Computed values

| Compound | Symmetry | Method | Remark | Result | measured |
|---|---|---|---|---|---|
| Hf(SeO$_{3}$)$_{2}$ (hafnium(IV) selenite) | #146 | r²SCAN+rVV10 | - | highest phonon frequency 933 cm-1 | - |
| SrAlGe | P-6m2 | DFT-r2SCAN | - | highest phonon frequency 360 cm-1 | - |
| Cu3 F6 Ni1 | #2 | r²SCAN+U | may be too low, without LO-TO splitting | highest phonon frequency 514 cm-1 | - |
| ordered Cs$_{0.75}$Na$_{0.25}$Pb | #63 | DFT-r2SCAN | - | highest phonon frequency 191 cm-1; highest longitudinal phonon frequency at gamma 191 cm-1; mean phonon frequency 64 cm-1; Debye temperature of the mean phonon frequency 122 K; widest phonon gap 54 cm-1; zero point energy 11.8 meV/atom | - |
| Ba2FeNbO6 | P63/mmc | r²SCAN+U | - | highest phonon frequency 808 cm-1; mean phonon frequency 297 cm-1; Debye temperature of the mean phonon frequency 569 K; widest phonon gap 43 cm-1; zero point energy 55.2 meV/atom; isochoric specific heat at 298 K 0.395 J/(g K) | - |
| Mg | Im-3m | DFT-r2SCAN | - | highest phonon frequency 263 cm-1; mean phonon frequency 175 cm-1; Debye temperature of the mean phonon frequency 336 K; widest phonon gap 0 cm-1; zero point energy 32.6 meV/atom; isochoric specific heat at 298 K 0.961 J/(g K) | Mg (P63/mmc): Debye temperature = 403 K (compiled low-temperature limit) |
| Mg6Ni16As7 | Fm-3m | DFT-r2SCAN | - | highest phonon frequency 307 cm-1; mean phonon frequency 183 cm-1; Debye temperature of the mean phonon frequency 351 K; widest phonon gap 0 cm-1; zero point energy 34.1 meV/atom; isochoric specific heat at 298 K 0.418 J/(g K) | - |
| wurtzite zinc monosulfide | #186 | DFT-r2SCAN | - | highest phonon frequency 343 cm-1; highest longitudinal phonon frequency at gamma 343 cm-1; mean phonon frequency 214 cm-1; Debye temperature of the mean phonon frequency 410 K; widest phonon gap 69 cm-1; zero point energy 39.7 meV/atom | ZnS (F-43m): Debye temperature = 339 K (calorimetric, low-temperature heat capacity); ZnS (phase not stated): zone-centre LO phonon = 347 cm⁻¹ |